First-principles data

Within DFT-PBEsol, Mg3Hg3S4Se2 (Cm, No. 8) is found to have a theoretical minimum vertical band gap of 0.650 eV.
tetragonal Pt2Si (biaxially strained by -0.5% in the (001) plane) was studied in DFT-PBE, where its cell volume per atom equals 15.8 Å³ per atom. As measured, unstrained Pt2Si (I4/mmm) has a volume of 15.49 Å³/atom (diffraction).
Ge2BiSb3S8 (C222) was studied in MACE-MPA-0 (machine-learned potential), where its wavenumber of the lowest-lying optical phonon at the Brillouin zone centre (negative if imaginary) equals -173.9 cm-1.
Within PBE+D3(BJ), ordered MoSSe0.5Te0.5 (P3m1, No. 156) is found to have a theoretical minimum vertical band gap of 1.263 eV.
Within PBE+U, GdBN2 (R-3c, No. 167) is found to have a magnetic moment of 0.00 Bohr magnetons per atom.
Within DFT-r2SCAN, Mn3BN3 (P4/mmm, No. 123) is found to have a D(E) averaged from about 0.2 eV below to about 0.2 eV above EF of 0.436 states/eV per atom, a near-EF spin polarization of 26.01 % and a largest atomic spin magnetic moment of 3.176 μB.
Within DFT-PBEsol, the copper cobalt sulfide CuCo5S8 (F-43m, No. 216) is found to have a D(E) averaged from about 0.4 eV below to about 0.4 eV above EF of 0.560 states/eV per atom.
the hafnium zirconium carbide Hf2ZrC3 (I4/mmm, No. 139) (lattice parameters set to Hf2TaC3 values) was studied in DFT-PBE, where its D(E) averaged from about 0.2 eV below to about 0.2 eV above EF equals 0.133 states/eV per atom.
Within GW (G0W0 from LDA), the beryllium carbide Be2C (Fm-3m, No. 225) (biaxially strained by +2.4% in the (110) plane) is found to have a theoretical minimum vertical band gap of 4.876 eV.
CuSbCl4 (P2/m, No. 10) was studied in MACE-MPA-0+D3(BJ) (machine-learned potential) (remark: without LO-TO splitting), where its ω_max(Γ) equals 261 cm-1.
In2O (Pn-3m) was studied in PET-OMAD-S (machine-learned potential), where its wavenumber of the lowest-lying optical phonon at the Brillouin zone centre (negative if imaginary) equals -78.34 cm-1.
the lanthanum yttrium oxide La4Y2O9 (C2/m, No. 12) (biaxially strained by +0.8% in the (001) plane) was studied in DFT (LDA), where its strain energy Es equals 0.708 meV atom⁻¹ and its average in-plane normal stress (+ tensile, − compressive) equals 0.944 GPa.
Within DFT-PBE, Cr2HF (P-4m2, No. 115) (remark: not the ground state) is found to have a magnetic moment of 1.37 Bohr magnetons per atom.
ordered Ge0.75Si0.25 (P-3m1, No. 164) (-0.8% uniaxial strain parallel to [0001]) was studied in Tersoff (force field), where its cell volume per atom equals 21.8 Å³ per atom.
Within DFT-PBE, ordered Sn0.2Si0.8C (P3m1, No. 156) (under +1.12% shear between [1-100] and [11-20]) (remark: doubtful) is found to have an electron effective mass of 0.34 m_e.
Within GW (G0W0 from PBE), rhombohedral BaTiO3 (at 4 GPa) is found to have a theoretical minimum vertical band gap of 4.321 eV. In experiments on BaTiO3 (tetragonal, P4mm) at ambient pressure, the smallest direct gap is 3.13 eV (single crystal, 298 K, from k^2 extrapolation, optical absorption edge).
Within AM05, t-HfO2 (biaxially strained by -3.6% in the (001) plane) is found to have a theoretical minimum vertical band gap of 4.691 eV. When unstrained HfO2 (phase not stated) is measured, the smallest direct gap is 5.9 eV.
Within HSE06@PBE, the lithium niobium oxide LiNbO3 (C2/m, No. 12) is found to have a theoretical band gap of 5.55 eV. Measurements on LiNbO3 (R3c) find an optical gap of 3.81 eV (optical absorption).
Within PBE0@PBE, ordered Ge0.1875Si0.8125 (Cm, No. 8) (+1% uniaxial strain parallel to [100]) is found to have a theoretical band gap of 1.65 eV.
Within DFT-HSE06, HfSnS2Se2 (P3m1, No. 156) (-2.25% uniaxial strain parallel to [11-20]) is found to have a theoretical band gap of 1.18 eV.
BP (P6_3/mmc, No. 194) (-1% uniaxial strain parallel to [1-100]) was studied in rev-vdW-DF2, where its strain energy Es equals 1.927 meV atom⁻¹ and its uniaxial stress σ (positive in tension) equals -3.852 GPa.
the lithium cobalt fluoride Li3CoF6 (R-3, No. 148) was studied in revPBE, where its magnetic moment equals 0.40 Bohr magnetons per atom.
Within PET-OMat-S (machine-learned potential), intermetallic RuCoPtNi (Pmm2, No. 25) is found to have a wavenumber of the lowest-lying optical phonon at the Brillouin zone centre (negative if imaginary) of 93.52 cm-1.
Within GLLB-SC, ordered Mg0.5Zn0.5O (R-3m, No. 166) (biaxially strained by +2% in the (0001) plane) is found to have an electron effective mass of 0.32 m_e.
Ga3PAs2 (I-4m2, No. 119) (lattice parameters set to Al3PAs2 values) was studied in DFT-PBE (remark: doubtful), where its static dielectric constant ε0 equals 16.5.
Within DFT-PBE, intermetallic Ni4Ag3In3 (P2/m, No. 10) (biaxially strained by +1.5% in the (100) plane) is found to have a D(E) averaged from about 0.2 eV below to about 0.2 eV above EF of 0.625 states/eV per atom, a strain energy Es of 3.880 meV atom⁻¹ and an average in-plane normal stress (+ tensile, − compressive) of 2.393 GPa.
ordered In0.25Al0.75As (P-43m, No. 215) (+2.25% uniaxial strain parallel to [001]) was studied in GLLB-SC, where its electron effective mass equals 0.13 m_e.
Pd2GeSi (P4/mmm) was studied in DFT-PBE, where its D(E) averaged from about 0.2 eV below to about 0.2 eV above EF equals 0.435 states/eV per atom, its average vF equals 7.627 10⁵ m/s, its Voigt–Reuss–Hill shear modulus equals 21.99 GPa, its Hill Young's modulus EH equals 62.65 GPa, its elastic stiffness c11 equals 168.3 GPa and its elastic stiffness c12 equals 118.9 GPa.
intermetallic Mn2Fe2PtNi3 (Amm2, No. 38) (+1% uniaxial strain parallel to [100]) was studied in DFT-PBEsol, where its unit cell dimension a equals 2.656 Å, its unit cell dimension b equals 13.88 Å, its lattice constant c equals 5.170 Å, its density equals 10.33 g/cm³, its mean nearest-neighbour (NN) spacing equals 2.496 Å and its minimum first-shell distance around Mn equals 2.487 Å.
the thulium iron carbide TmFe4C4 (P4_2/nmc, No. 137) was studied in DFT-PBE, where its cell volume per atom equals 8.9 Å³ per atom.
A sheet of ZnGeI4 was studied in DFT-HSE06, where its theoretical band gap equals 2.41 eV.
Within DFT-PBEsol, Ga2PAs (P3m1) (-3% biaxial strain in the (0001) plane) (remark: without LO-TO splitting) is found to have an ω_max(Γ) of 364 cm-1.